Simulation summary

PBEsol predicts that Ga substituting for Zn (site 5 of 6) in Zn3SeTe2 [Cm] (5.56% Ga) has a unit-cell parameter a of 15.53 Å, a b of 4.212 Å, a c-axis lattice parameter of 10.01 Å, an average bond length at the dopant site (4 nearest neighbors) of 2.655 Å and a ΔV_atom/V_atom of 0.944 %. r²SCAN gives the C(B) defect (site 2 of 3) in ThTiB4 [Cmmm, No. 65] (x_C = 12.5%) a unit-cell parameter a of 7.415 Å, a b of 9.613 Å, a c-axis lattice parameter of 3.747 Å, an average bond length at the dopant site (3 nearest neighbors) of 1.833 Å and a ΔV_atom/V_atom of -2.626 %. PBEsol predicts that the Nb(Cr) defect in nickel chromate (NiCrO4) [Cmcm, No. 63] (x_Nb = 25%) has a unit-cell parameter a of 5.492 Å, a b of 8.141 Å, a c-axis lattice parameter of 6.045 Å, an average bond length at the dopant site (4 nearest neighbors) of 1.841 Å and a ΔV_atom/V_atom of 1.651 %. PBE+D3(BJ) gives the Al(Sn) defect in SnReS3Se [P3m1, No. 156] (1 of 4 replaced) a unit-cell parameter a of 3.410 Å, a c-axis lattice parameter of 11.82 Å, an average bond length at the dopant site (6 nearest neighbors) of 2.506 Å and a ΔV_atom/V_atom of -2.118 %. r²SCAN predicts that the Zn(Al) defect in CoCuAl [F-43m, No. 216] (x_Zn = 12.5%) (remark: doubtful: the cells may differ in a second way, such as a distortion that only some of them made, so their differences needn't come from the stated change) has a unit-cell parameter a of 5.587 Å, an average bond length at the dopant site (4 nearest neighbors) of 2.374 Å and a ΔV_atom/V_atom of 2.540 %. PBE predicts that Cl substituting for Te (next to 1 Cd and 3 Mg) in CdMgTe2 [P3m1] (1 in 18) has a unit-cell parameter a of 4.658 Å, a c-axis lattice parameter of 7.593 Å, an average bond length at the dopant site (4 nearest neighbors) of 3.045 Å and a ΔV_atom/V_atom of 0.631 %. PBE gives the P(S) defect (next to 1 Hg and 3 Mg) in MgHgS2 [R3m, No. 160] (1 of 14 replaced) a unit-cell parameter a of 4.140 Å, a c-axis lattice parameter of 20.21 Å, an average bond length at the dopant site (4 nearest neighbors) of 2.497 Å and a ΔV_atom/V_atom of 0.280 %. PBEsol gives TiNiGe [Pnma, No. 62] a unit-cell parameter a of 6.177 Å, a b of 3.709 Å and a c-axis lattice parameter of 7.074 Å. In the lab, it shows a = 6.244, b = 3.747, c = 7.147 Å (powder, experimental cell quoted from ICSD 53862, on the paper's own axes). r²SCAN gives Mg substituting for In (next to 4 P) in In2Al3P4As [R3m] (1 in 8) a unit-cell parameter a of 4.000 Å, a c-axis lattice parameter of 49.48 Å, an average bond length at the dopant site (4 nearest neighbors) of 2.491 Å and a ΔV_atom/V_atom of -0.416 %. PBEsol predicts that lithium orthoantimonate (Li3SbO4) [I4/mmm, No. 139] has a unit-cell parameter a of 4.140 Å, a c-axis lattice parameter of 8.575 Å, a ρ of 4.669 g/cm³, an average nearest-neighbor distance ⟨dNN⟩ of 2.011 Å and a minimum interatomic distance of 1.904 Å. PBEsol gives the Te(Bi) defect in anti-Ruddlesden–Popper Ca4Bi2O (x_Te = 10%) a unit-cell parameter a of 4.681 Å, a c-axis lattice parameter of 16.43 Å, an average bond length at the dopant site (9 nearest neighbors) of 3.330 Å and a ΔV_atom/V_atom of -0.105 %. PBE gives HfVSi4 [Amm2, No. 38] a unit-cell parameter a of 3.605 Å, a b of 3.565 Å, a c-axis lattice parameter of 13.80 Å, a ρ of 6.401 g/cm³, an average nearest-neighbor distance ⟨dNN⟩ of 2.520 Å and a minimum interatomic distance of 2.400 Å. PBE gives the N(S) defect (5-fold site) in a sheet of Sb4S3Te3 (1 of 6 replaced) a unit-cell parameter a of 4.003 Å, a b of 7.658 Å, a thickness t measured between outermost atomic centres of 7.115 Å, an average bond length at the dopant site (5 nearest neighbors) of 2.773 Å and a relative change in area per atom of 2.653 %. PBEsol predicts that InGaAlSb3 [Imm2] has a unit-cell parameter a of 4.434 Å, a b of 4.442 Å, a c-axis lattice parameter of 18.70 Å, a ρ of 5.202 g/cm³, an average nearest-neighbor distance ⟨dNN⟩ of 2.690 Å and a minimum interatomic distance of 2.664 Å. PBE predicts that the Pt(Cr) defect in CrVO3 [R32, No. 155] (1 of 8 replaced) has a unit-cell parameter a of 4.942 Å, a c-axis lattice parameter of 14.19 Å, an average bond length at the dopant site (6 nearest neighbors) of 2.157 Å and a ΔV_atom/V_atom of 1.726 %. PBE predicts that RuNiAl2 [P4/mmm, No. 123] has a unit-cell parameter a of 3.003 Å and a c-axis lattice parameter of 5.721 Å. PBEsol gives Hf4CN2 [I-4m2, No. 119] a unit-cell parameter a of 4.520 Å, a c-axis lattice parameter of 9.115 Å, a ρ of 13.45 g/cm³, an average nearest-neighbor distance ⟨dNN⟩ of 2.223 Å and a minimum interatomic distance of 2.173 Å. PBE+D3(BJ) gives yttrium(III) chloride (YCl3) [C2/m, No. 12] a unit-cell parameter a of 6.824 Å, a b of 11.77 Å, a c-axis lattice parameter of 6.306 Å, a ρ of 2.746 g/cm³, an average nearest-neighbor distance ⟨dNN⟩ of 2.636 Å and a β angle of the conventional unit cell of 111.1 degrees. Measurements on YCl3 (C2/m) find a = 6.92, b = 11.94, c = 6.44 Å (diffraction, on the paper's own axes) and a density of 2.67 g/cm³. PBEsol gives InGaNSb [P3m1, No. 156] a unit-cell parameter a of 3.865 Å, a c-axis lattice parameter of 6.603 Å, a ρ of 6.227 g/cm³, an average nearest-neighbor distance ⟨dNN⟩ of 2.183 Å and a minimum interatomic distance of 1.935 Å. PBE gives the Mo(Nb) defect in Ba3SrNb2O9 [P-3m1, No. 164] (1 of 4 replaced) a unit-cell parameter a of 5.985 Å, a c-axis lattice parameter of 7.715 Å, an average bond length at the dopant site (3 nearest neighbors) of 1.887 Å and a ΔV_atom/V_atom of -0.896 %. PBE predicts that the H(O) defect (4-fold site) in yttrium niobate (YNbO4) [P2/c, No. 13] (1 of 16 replaced) has a unit-cell parameter a of 5.133 Å, a b of 5.486 Å, a c-axis lattice parameter of 5.344 Å, an average distance from the impurity site to its closest neighbour of 1.948 Å and a ΔV_atom/V_atom of 0.031 %. PBE predicts that cubic perovskite CaRbF3 has a unit-cell parameter a of 4.513 Å, a ρ of 3.298 g/cm³, an average nearest-neighbor distance ⟨dNN⟩ of 2.443 Å and an average distance d_avg from Ca to the 6 nearest atoms of 2.256 Å. In experiments on CaRbF3 (Pm-3m), a = 4.452 Å and the density is 3.429 g/cm³ (cubic perovskite, 298 K, X-ray density). PBE gives silver copper sulfide (AgCuS) [Cmcm, No. 63] a unit-cell parameter a of 3.985 Å, a b of 6.861 Å, a c-axis lattice parameter of 8.470 Å, a ρ of 5.836 g/cm³, an average nearest-neighbor distance ⟨dNN⟩ of 2.336 Å and a minimum interatomic distance of 2.283 Å. As measured, it has a = 4.06, b = 6.66, c = 7.99 Å (diffraction, on the paper's own axes) and a density of 6.33 g/cm³ (stromeyerite, calculated from X-ray cell). r²SCAN predicts that silver(I) chloride (AgCl) [F-43m, No. 216] has a unit-cell parameter a of 5.988 Å, a ρ of 4.435 g/cm³, an average nearest-neighbor distance ⟨dNN⟩ of 2.593 Å and an average distance d_avg from Cl to the 4 nearest atoms of 2.593 Å. Experiment gives AgCl (Fm-3m) a density of 5.53 g/cm³. PBEsol gives LiLaSb2 [P4/nmm] a unit-cell parameter a of 4.335 Å and a c-axis lattice parameter of 10.92 Å. r²SCAN predicts that As substituting for Sn in SnSi9 [R3m] (1 in 4) has a unit-cell parameter a of 3.911 Å, a c-axis lattice parameter of 47.85 Å, an average bond length at the dopant site (4 nearest neighbors) of 2.426 Å and a ΔV_atom/V_atom of -1.555 %. PBEsol gives GeSi2C2Sn [P3m1, No. 156] a unit-cell parameter a of 3.481 Å and a c-axis lattice parameter of 8.814 Å. PBE+D3(BJ) predicts that the In(Ni) defect in nickel dibromide (NiBr2) [R-3m, No. 166] (x_In = 8.33%) has a unit-cell parameter a of 3.669 Å, a c-axis lattice parameter of 18.17 Å, an average bond length at the dopant site (6 nearest neighbors) of 2.684 Å and a ΔV_atom/V_atom of 1.791 %. PBEsol gives a sheet of GeC a unit-cell parameter a of 3.235 Å, an average nearest-neighbor distance ⟨dNN⟩ of 1.868 Å, a thickness t measured between outermost atomic centres of 0.000 Å and an average distance d_avg from Ge to the 3 nearest atoms of 1.868 Å. PBE predicts that HfNb2C3 [C2/m, No. 12] has a unit-cell parameter a of 10.65 Å, a b of 3.202 Å, a c-axis lattice parameter of 9.076 Å, a ρ of 9.514 g/cm³, an average nearest-neighbor distance ⟨dNN⟩ of 2.246 Å and a β angle of the conventional unit cell of 115.4 degrees. PBE predicts that the Ge(Sn) defect in copper zinc tin sulfide (Cu2ZnSnS4) [I-4, No. 82] (1 of 4 replaced) has a unit-cell parameter a of 5.444 Å, a c-axis lattice parameter of 10.86 Å, an average bond length at the dopant site (4 nearest neighbors) of 2.307 Å and a ΔV_atom/V_atom of -1.662 %. PBE gives Ti2SiGe3 [C2, No. 5] a unit-cell parameter a of 5.009 Å, a b of 8.561 Å, a c-axis lattice parameter of 5.045 Å, a ρ of 6.043 g/cm³, an average nearest-neighbor distance ⟨dNN⟩ of 2.617 Å and a β angle of the conventional unit cell of 119.8 degrees.